DFT results

When cubic gadolinium tin carbide (Gd3SnC) [Pm-3m] (on the lattice of Gd3SnO) is calculated with DFT-PBEsol, the DOS within ~0.2 eV of E_F is 0.461 states/eV per atom, the spin polarisation in the vicinity of the Fermi level is -9.00 % and the maximum atom-resolved spin moment is 6.844 μ_B.
We ran OFR2 on trigonal W2MoSiC4 [P3m1] (P3m1 order with 20% unlike pairs) and found that its DOS within ~0.4 eV of E_F is 0.514 states/eV per atom.
When tetragonal ordered SrS0.5Te0.5 [P4/nmm] is calculated with DFT-r2SCAN, the V/N is 36.8 Å3/atom.
When orthorhombic Ti3SiB [Cmcm] (at 2 GPa) is calculated with DFT-HSE06, the DOS within ~0.2 eV of E_F is 0.478 states/eV per atom.
When In6GaSb7 [R3] is calculated with DFT-r2SCAN (remark: without LO-TO splitting), the ω_max(Γ) is 198 cm⁻¹.
When rhombohedral ordered Hg0.2Cd0.8Te [R3m] is calculated with PET-MAD-S 1.6 (machine-learned potential), the V/N is 35.3 Å3/atom.
We ran DFT-r2SCAN on AgSn2InTe4 [Imma] (Imma order with 46% unlike pairs) and found that its DOS within ~0.4 eV of E_F is 0.351 states/eV per atom and its relative energy vs. P2/m ordering is -0.742 meV/atom.
When orthorhombic potassium neptunium telluride (KNp2Te6) [Immm] (+1% biaxial strain in the (001) plane) is calculated with DFT-r2SCAN, the net magnetic moment μ is 0.78 Bohr magnetons per atom.
We ran SevenNet-l3i5+D3(BJ) (machine-learned potential) on orthorhombic magnesium mercury zinc sulfide (MgHg4Zn2S7) [Imm2] and found that its V/N is 23.5 Å3/atom.
We ran DFT (LDA) on W2CoCuAl4 [R-3m] and found that its DOS within ~0.2 eV of E_F is 0.708 states/eV per atom.
When triclinic rubidium mercury titanium sulfide (Rb2Hg3Ti2S8) [P-1] is calculated with DFT-PBEsol, the V/N is 26.3 Å3/atom.
When cubic barium strontium mercury silicide (BaSrHgSi) [F-43m] is calculated with BEEF-vdW, the heat of formation is -0.39 eV atom⁻¹.
When trigonal BaHfSb2O8 [P-3m1] is calculated with optPBE-vdW, the V/N is 18.4 Å3/atom.
We ran DFT (LDA) on tetragonal nickel gold antimonide (NiAuSb4) [P4/mmm] (remark: doubtful: it includes the strain energy of another functional's geometry) and found that its heat of formation is 0.01 eV atom⁻¹.
We ran PET-OMat-S (machine-learned potential) on cubic Dy-Ag-Cu compound DyAgCu4 [F-43m] (+2% biaxial strain in the (111) plane) and found that its strain energy is 4.818 meV/atom and its average of the two in-plane principal stresses (tension taken as positive) is 2.502 GPa.
We ran rVV10 on Mg2MnIBr5 [Cm] (spins ferromagnetic) and found that its net magnetic moment μ is 0.56 Bohr magnetons per atom.
When monoclinic hafnium indium telluride (Hf2InTe4) [P2/m] is calculated with DFT-PBEsol, the lowest zone-centre optic mode frequency (negative when imaginary) is 40.80 cm⁻¹.
We ran SevenNet-l3i5 (machine-learned potential) on rhombohedral tungsten aluminum carbide (W5Al2C3) [R-3m] and found that its V/N is 12.8 Å3/atom.
When tetragonal Ca2Sr2SiGe [P-4m2] is calculated with DFT-HSE06, the V/N is 34.1 Å3/atom.
We ran r²SCAN+SOC on tetragonal iron germanide (Fe5Ge) [P4/mmm] and found that its DOS within ~0.2 eV of E_F is 0.535 states/eV per atom, its maximum atom-resolved spin moment is 2.836 μ_B and its maximum absolute local orbital moment is 0.047 μ_B.
When HfVO4 [I41md] is calculated with DFT-r2SCAN, the heat of formation is -3.21 eV atom⁻¹.
We ran rev-vdW-DF2 on orthorhombic SnSe [Pnma] (+4.5% shear strain between [100] and [001]) and found that its calculated minimum vertical band gap is 0.679 eV. In experiments on unstrained SnSe (orthorhombic (GeS-type, Pnma)), the smallest direct gap is 1.07 eV (single crystal, 20 K, photoreflectance).
When rhombohedral PbZnSTe [R3m] (at 0.5 GPa) is calculated with DFT-HSE06, the calculated minimum vertical band gap is 1.175 eV.
We ran PET-OMat-S (machine-learned potential) on rhombohedral potassium chromium selenide (KCrSe2) [R-3m] and found that its V/N is 24.0 Å3/atom.
When FeNiGa2 [P4/mmm] is calculated with v2-sregTM, the calculated bandgap is 0.00 eV.
We ran HSEsol on tetragonal Pd-In-Sn compound Pd12In3Sn [P4/mmm] (on the lattice of Ag12In3Sn) and found that its DOS within ~0.4 eV of E_F is 0.514 states/eV per atom.
When tetragonal Ti-Au-Zn compound TiAu4Zn3 [P4/mmm] is calculated with DFT-PBEsol, the length of lattice vector a is 4.475 Å, the unit cell dimension c is 6.262 Å, the D_calc is 13.67 g cm⁻³ and the mean nearest-neighbour (NN) spacing is 2.730 Å.
When orthorhombic Ta-Mo-Pt-Al compound TaMo2Pt2Al4 [C222] (at 4 GPa) is calculated with optB86b-vdW, the calculated bandgap is 0.00 eV.
We ran rMS-RPBEl on orthorhombic Co-Pt-Ni compound Co2PtNi [Pmma] (remark: doubtful: it includes the strain energy of another functional's geometry) and found that its heat of formation is -0.08 eV atom⁻¹.
We ran DFT (LDA) on W3TaS2Se4Te2 [P3m1] (remark: doubtful: it includes the strain energy of another functional's geometry) and found that its heat of formation is -0.60 eV atom⁻¹.
When tetragonal Ta-Rh compound Ta2Rh3 [I4/mmm] is calculated with PET-OMat-S (machine-learned potential), the second-order elastic constant C11 is 248.4 GPa, the second-order elastic constant C12 is 279.9 GPa, the second-order elastic constant C13 is 153.5 GPa, the second-order elastic constant C33 is 301.3 GPa and the second-order elastic constant C44 is 63.63 GPa.
We ran Stillinger-Weber (force field) on CdHg7S6Se2 [P3m1] and found that its V/N is 25.8 Å3/atom.